At the vdW-DF2 level, chalcopyrite CuGaSe2 (I-42d) shows a rigidity modulus μ of the isotropic aggregate of 23.2 GPa, an isotropic Young's modulus of 59.6 GPa, a polycrystalline Poisson's ratio ν of 0.284, a C<sub>11</sub> of 65.8 GPa, a C<sub>12</sub> of 36.4 GPa and a C<sub>13</sub> of 36.4 GPa. According to HSEsol, half-Heusler NiHoSb has a ΔE<sub>f</sub> of -1.13 eV atom⁻¹. As measured, Tb (P63/mmc) has a shear modulus of 22.8 GPa (hcp), a Young's modulus of 57.6 GPa (hexagonal, 298 K), a Poisson's ratio of 0.261 (derived from other measured elastic data), a C11 of 69.2 GPa (single crystal), a C12 of 24.98 GPa (α, close-packed hexagonal, single crystal, 300 K) and a C13 of 21.79 GPa (α, close-packed hexagonal, single crystal, 300 K). At the PBE+D3 level, hcp Tb (P6<sub>3</sub>/mmc) shows a rigidity modulus μ of the isotropic aggregate of 24.8 GPa, an isotropic Young's modulus of 61.9 GPa, a polycrystalline Poisson's ratio ν of 0.248, a C<sub>11</sub> of 72.9 GPa, a C<sub>12</sub> of 21.7 GPa and a C<sub>13</sub> of 23.5 GPa. Measurements on WCoBa2O6 (Fm-3m) find an ordered moment of 2 μB (for Co, at 2 K, by neutron diffraction, on a powder). At the PBE0 level, WCoBa<sub>2</sub>O<sub>6</sub> (Fm-3m) shows a Co spin moment of 2.67 μ_B. According to HSE06+D3, Ti<sub>2</sub>SrBaO<sub>6</sub> (Fm-3m) has a volume per atom of 11.9 A^3/atom. Measurements on GaBa2Se4 (P21/c) find a = 13.239, b = 6.431, c = 20.643 Å (single crystal, single-crystal X-ray diffraction, on the paper's own axes). At the vdW-DF2 level, GaBa<sub>2</sub>Se<sub>4</sub> (P2<sub>1</sub>/c) shows a length of lattice vector a of 13.654 angstrom, a lattice parameter b of 6.657 angstrom, a unit cell dimension c of 21.594 angstrom and a β of 105.04 degrees. Measurements on Ga2S3 (Cc) find a = 11.121, b = 6.409, c = 7.012 Å (powder, synchrotron X-ray diffraction, on the paper's own axes). At the revTPSS level, α′-Ga<sub>2</sub>S<sub>3</sub> (Cc) shows a length of lattice vector a of 11.267 angstrom, a lattice parameter b of 6.470 angstrom, a unit cell dimension c of 7.060 angstrom and a β of 121.02 degrees. As measured, FeDyO3 (Pnma) has a volume of 11.31 Å³/atom (293 K, diffraction). According to PBE0, orthorhombic FeDyO<sub>3</sub> has a volume per atom of 11.2 A^3/atom. At the revPBE+D3 level, CoB (Pnma) shows a ΔE<sub>f</sub> of -0.48 eV atom⁻¹. Measurements on MnPS3 (C2/m) find a = 6.083, b = 10.534, c = 6.801 Å (powder XRD refinement, on the paper's own axes). According to r²SCAN+rVV10, MnPS<sub>3</sub> (C2/m) has a length of lattice vector a of 6.030 angstrom, a lattice parameter b of 10.450 angstrom, a unit cell dimension c of 6.781 angstrom and a β of 107.02 degrees. As measured, V2NaO5 (Pmmn) has an electronic permittivity of 4.9 (single crystal, along a, 300 K, oscillator fit to infrared reflectivity). According to r²SCAN+U with independent particles and r²SCAN+U's gap, V<sub>2</sub>NaO<sub>5</sub> (Pmmn) (geometry optimized at the r²SCAN+U level) has a high-frequency dielectric constant ε<sub>∞</sub> of 7.53. In the lab, CeTl2P2S7 (P21/c) shows a volume of 25.06 Å³/atom (175 K, diffraction). According to OFR2, CeTl<sub>2</sub>P<sub>2</sub>S<sub>7</sub> (P2<sub>1</sub>/c) has a volume per atom of 25.5 A^3/atom. When AlPrO3 (R-3c) is measured, a = 5.334, c = 12.97 Å. According to r²SCAN, rhombohedral AlPrO<sub>3</sub> has a length of lattice vector a of 5.348 angstrom and a unit cell dimension c of 12.984 angstrom. At the LDA level, orthorhombic CsPbBr3 (Pnma) (remark: it relaxed far from the starting structure) shows a ΔE<sub>f</sub> of -1.28 eV atom⁻¹. When CdSe (P63mc) is measured, the band gap is 1.74 eV (300 K). According to r²SCANh, wurtzite CdSe (P63mc) (on the r2SCAN+rVV10 structure) has a calculated E<sub>gap</sub> of 1.66 eV. At the revPBE level, Sr2YTaO6 (P21/c) shows a ΔE<sub>f</sub> of -3.02 eV atom⁻¹. In the lab, CuSO4·5H2O (P-1) shows a formation enthalpy of -2280 kJ/mol for CuSO4(H2O)5 (triclinic). At the MS2 level, CuSO<sub>4</sub>·5H<sub>2</sub>O (P-1) shows a ΔE<sub>f</sub> of -1.03 eV atom⁻¹. At the HSEsol level, green phase BaTm2CuO5 (remark: in its own antiferromagnetic order; 4f moments left out) shows a magnetization M of 0.00 μB per atom. Experimentally, SnV3 (Pm-3n) has a formation enthalpy of -66.9 kJ/mol (cubic, 298 K). According to LDA, A15 SnV<sub>3</sub> has a ΔE<sub>f</sub> of -0.10 eV atom⁻¹. In the lab, In2Li2GeS6 (Cc) shows a volume of 22.29 Å³/atom (296 K, diffraction). At the revPBE level, In<sub>2</sub>Li<sub>2</sub>GeS<sub>6</sub> (Cc) shows a volume per atom of 24.8 A^3/atom. Measurements on KI (Fm-3m) find an electronic permittivity of 2.69 (rock-salt, square of optical refractive index). According to r²SCAN+D3, KI (Fm-3m) has a high-frequency dielectric constant ε<sub>∞</sub> of 2.77. At the LAK level, IrCr<sub>3</sub> (Pm-3n) shows a Cr spin moment of 2.47 μ_B. According to r²SCAN0, Ho<sub>2</sub>Ba<sub>3</sub>P<sub>4</sub>S<sub>16</sub> (Pbcn) (r2SCAN-optimized structure) (remark: 4f levels left out) has a calculated direct band gap of 4.36 eV. When ScCu (Pm-3m) is measured, the volume is 17.26 Å³/atom (diffraction). According to optB86b-vdW, B2 ScCu (Pm-3m) has a volume per atom of 16.8 A^3/atom.